crystal, symmetry, case, functional, remark, CBM depth below vacuum [eV], expt.
KHS, P21/m, "(010) surface, 12.2 Å film", HSE06 hybrid DFT, -, 1.44, -
zinc-blende ZnS, F-43m, "(110) surface, 15.1 Å film", optB88-vdW, -, 3.98, "electron affinity = 3.8 eV ((110) face, photoemission ionisation energy minus band gap)"
(11-20) trigonal Ga2NP surface, "P3m1, no. 156", 7.0 Å thick, r2SCAN meta-GGA, -, 4.10, -
(11-20) anti-CdCl2-type Cs2O surface, -, 10.3 Å thick, optB88-vdW, -, 1.81, Cs2O (R-3m): electron affinity = 0.6 eV
(100) orthorhombic Al5P2As3 surface, "Imm2, no. 44", 5.9 Å thick, PBE+D4, -, 5.25, -
(100) orthorhombic In2SeS surface, "Pmn2_1, no. 31", 6.1 Å thick, SCAN, -, 4.69, -
rhombohedral indium aluminum oxide (InAlO3), "R3m, no. 160", "(11-20)-oriented surface, 9.7 Å thick", r2SCAN meta-GGA, -, 4.02, -
monoclinic As2Se3, "C2/m, no. 12", "2D sheet, layer count 2", HSE06 hybrid DFT, -, 4.29, -
MoSeTe, Cm, "sheet, 1 layer", DFT-LDA, doubtful, 4.45, -
(11-20) rhombohedral In4AlP3As2 surface, "R3m, no. 160", 8.2 Å thick, DFT-LDA, -, 4.22, -
(010) orthorhombic Si2N2O surface, "Cmc2_1, no. 36", 11.1 Å thick, HSE06 hybrid DFT, -, 2.97, -
(010) monoclinic In2Ga3As4Sb surface, "Cm, no. 8", 4.2 Å thick, GGA-PBEsol, -, 3.70, -